Computed values

- rhombohedral barium titanium oxide (R3m), +0.8% [0001] uniaxial strain: PBE (remark: doubtful) direction-averaged hole mass mh (harmonic mean) 1.796 m0
- Ga3ScAl2N6 (P31m), -0.5% biaxial strain in the (0001) plane: SCAN direction-averaged hole mass mh (harmonic mean) 2.194 m0
- C2Cs2Pt (P-3m1), +4.5% [0001] uniaxial strain: PBEsol (remark: doubtful) direction-averaged hole mass mh (harmonic mean) 0.514 m0
- nickel(II) tungstate (P2/c), +1.5% (001) biaxial strain: PBE direction-averaged hole mass mh (harmonic mean) 2.519 m0, max. atomic spin moment ms 1.567 Bohr magnetons, elastic strain energy 3.507 meV/atom, mean in-plane normal stress in the tension-positive convention 3.667 GPa; vs lab value: unstrained NiWO4 (P2/c): ordered moment = 2.25 μB (single crystal, for Ni, single-crystal neutron diffraction)
- WMo3Te8 (Imm2), +1% uniaxial strain along [100], other dimensions held: PBE direction-averaged hole mass mh (harmonic mean) 1.252 m0
- H2Na2OSe (Pm), P = 8 GPa: LDA (remark: doubtful) direction-averaged hole mass mh (harmonic mean) 0.710 m0
- MnI2 (C2/m), +1.6% uniaxial strain along [010]: rev-vdW-DF2 direction-averaged hole mass mh (harmonic mean) 0.679 m0, max. atomic spin moment ms 4.301 Bohr magnetons, elastic strain energy 1.073 meV/atom, σ_uniaxial (tensile > 0) 0.661 GPa; vs lab value: unstrained MnI2 (hexagonal, P-3m1): ordered moment = 4.6 μB (for Mn, neutron diffraction)
- Mg5S6Zn (C2/m), -1% [100] uniaxial strain: WC (remark: doubtful) direction-averaged hole mass mh (harmonic mean) 0.532 m0
- Li7O6Ta (R3), +0.5% (0001) biaxial strain: PBEsol (remark: doubtful: the differences between the cells may be largely numerical noise or rounding) direction-averaged hole mass mh (harmonic mean) 1.162 m0
- cubic indium sesquioxide: mBJ (remark: doubtful) direction-averaged hole mass mh (harmonic mean) 6.830 m0
- S7SeW4 (Cm), ε_biax = -3% in the (100) plane, all other strains zero: GFN1-xTB (tight binding) (remark: doubtful: it relaxed to a cell whose proportions differ from the given one's by over 8%) direction-averaged hole mass mh (harmonic mean) 1.019 m0, elastic strain energy 24.83 meV/atom, mean in-plane normal stress in the tension-positive convention -8.169 GPa
- GeO6Si2 (C2): LDA (remark: doubtful) direction-averaged hole mass mh (harmonic mean) 3.304 m0
- CsInMo2O8 (P-3m1): SCAN (remark: doubtful) direction-averaged hole mass mh (harmonic mean) 3.345 m0
- BaCaO6Ti2 (Fm-3m): PBE (remark: doubtful) direction-averaged hole mass mh (harmonic mean) 1.117 m0
- AlAsGaSb (R3m): PBE (remark: doubtful: the gap is so narrow that the bands may be inverted) direction-averaged hole mass mh (harmonic mean) 0.082 m0
- CaMoO6Ti (P312): PBEsol (remark: doubtful) direction-averaged hole mass mh (harmonic mean) 1.849 m0
- HfO5W (Pmc2_1): PBEsol (remark: doubtful) direction-averaged hole mass mh (harmonic mean) 4.553 m0
- AgAlSSe (I2_12_12_1): PBEsol (remark: doubtful) direction-averaged hole mass mh (harmonic mean) 0.539 m0
- AlAsO4 (P-421m): PBE (remark: doubtful) direction-averaged hole mass mh (harmonic mean) 2.849 m0
- Al4AsP3 (R3m), uniaxial [1-100] strain of -3%, laterally clamped: PBE direction-averaged hole mass mh (harmonic mean) 0.339 m0, elastic strain energy 9.347 meV/atom, σ_uniaxial (tensile > 0) -4.636 GPa
- CaLi2Mn3O8 (R-3m): PBE (remark: doubtful) direction-averaged hole mass mh (harmonic mean) 3.209 m0
- Y2ScInN4 (R3m), +1% biaxial strain in the (11-20) plane, other dimensions held: PBE direction-averaged hole mass mh (harmonic mean) 0.443 m0, elastic strain energy 3.138 meV/atom, mean in-plane normal stress in the tension-positive convention 3.846 GPa
- BiGeScSe4, two-dimensional structure: LDA direction-averaged hole mass mh (harmonic mean) 0.391 m0
- hafnium germanate (Cmmm): PBE direction-averaged hole mass mh (harmonic mean) 1.724 m0, G_Hill 110.2 GPa, E_Hill 281.0 GPa, Poisson's ratio νH in the Hill approximation 0.274, longitudinal wave velocity of the polycrystalline aggregate 6.768 km/s, polycrystalline shear wave velocity 3.773 km/s
- Mg4ZnO5 (C2/m): PBEsol direction-averaged hole mass mh (harmonic mean) 1.206 m0
- BiGaIn2Se6 (R3): GLLB-SC direction-averaged hole mass mh (harmonic mean) 0.639 m0
- AlNaTe2 (I4/mcm): GLLB-SC (remark: doubtful) direction-averaged hole mass mh (harmonic mean) 0.529 m0
- NbO5Ta (Pm): TPSS (remark: doubtful) direction-averaged hole mass mh (harmonic mean) 2.170 m0
- monoclinic LiO2Y (P2_1/c): PBEsol (remark: doubtful) direction-averaged hole mass mh (harmonic mean) 1.344 m0
- wurtzite carborundum, -0.75% (0001) biaxial strain: r²SCAN direction-averaged hole mass mh (harmonic mean) 0.680 m0, elastic strain energy 2.331 meV/atom, mean in-plane normal stress in the tension-positive convention -4.890 GPa; vs lab value: unstrained SiC (α, P63mc): hole mass = 1 m_e (weighted average)
- TiSi6C7 (R3m), -1.5% uniaxial strain along [0001]: PBEsol direction-averaged hole mass mh (harmonic mean) 3.009 m0, elastic strain energy 3.636 meV/atom, σ_uniaxial (tensile > 0) -7.195 GPa
- rutile titania (P4_2/mnm), under +1.5% shear between [001] and [100]: PBEsol direction-averaged hole mass mh (harmonic mean) 2.917 m0, elastic strain energy 0.858 meV/atom, shear stress τ 1.780 GPa; vs lab value: unstrained TiO2 (anatase, I41/amd): hole mass = 0.8 m_e (298 K)